First-principles data

Compound & Space group & Case & Functional & Volume [Å³/atom] & measured \\
\hline
Pd$_3$Rh$_2$ & R$\bar{3}$m & at 6 gigapascals & PET-MAD-S 1.6 (machine-learned potential) & 14.0 & - \\
Cd$_4$Rb$_3$CsO$_2$Se$_4$ & P1 & - & SevenNet-l3i5 (machine-learned potential) & 29.4 & - \\
Pd$_4$Au$_4$Ge & I4/mmm & - & MACE-MPA-0 (machine-learned potential) & 16.7 & - \\
PbAg$_2$SiO$_4$ & I$\bar{4}$ & at 16 gigapascals & PET-MAD-S 1.6 (machine-learned potential) & 12.6 & - \\
CoIn4Ni8 & C2/m & - & DFT (PBEsol) & 13.2 & - \\
CuAlSe2 & P63/mmc & - & r2SCAN meta-GGA & 21.9 & CuAlSe2 (I-42d): volume 21.54 Å³/atom (diffraction) \\
SiHI3 & P63 & at 2 GPa & rVV10 & 30.6 & - \\
Hf$_3$MgN & Pm$\bar{3}$m & - & TPSS & 17.6 & - \\
MgSr$_4$O$_5$ & I4/m & - & MACE-MPA-0 (machine-learned potential) & 16.1 & - \\
Al$_3$Co$_4$Ti & P4/mmm & - & DFT (PBEsol) & 11.6 & - \\
Ti & P6/mmm & -0.5% uniaxial strain along [0001] & DFT (PBEsol) & 16.4 & unstrained Ti (P63/mmc): volume 17.64 Å³/atom (diffraction) \\
ZnHg$_2$MgSe$_4$ & R3m & - & WC & 26.4 & - \\
CuAg$_2$S$_2$ & P2$_1$/c & - & DFT (PBEsol) & 17.3 & - \\
ZrHfB & P2/m & +1.6% isotropic strain within the (001) plane & DFT (PBEsol) & 16.5 & - \\
β-V2O5 & P21/m & +3% uniaxial strain along [010] & r2SCAN+D3(BJ) & 11.2 & unstrained V2O5 (Pmmn): volume 12.91 Å³/atom (diffraction) \\
LiPdV$_2$ & P4/mmm & - & r2SCAN+SOC & 13.1 & - \\